Computed values

| crystal | symmetry | experiment | theory | result |
|---|---|---|---|---|
| tetragonal neodymium tetraboride (NdB4) | P4/mbm | a = 7.219, c = 4.102 Å (tetragonal) | revPBE+D3 | lattice constant a 7.164 Å; c-axis length 4.080 Å |
| trigonal Cs3Bi2I6Cl3 | P-3m1 | a = 8.244, c = 10.034 Å (trigonal layered <111> halide perovskite, 300 K, synchrotron powder XRD refinement) | LDA | lattice constant a 8.029 Å; c-axis length 9.695 Å |
| heazlewoodite (nickel subsulfide) | - | a = 5.746, c = 7.134 Å (heazelwoodite, rhombohedral) | r²SCAN+D3 | lattice constant a 5.648 Å; c-axis length 7.020 Å |
| Sn2P2S6 | Pc | a = 9.378, b = 7.488, c = 6.513 Å (ferroelectric monoclinic Pn, Pn setting, x-ray diffraction, on the paper's own axes) | PBE | lattice constant a 6.662 Å; b 7.702 Å; c-axis length 11.910 Å; beta 123.90 deg |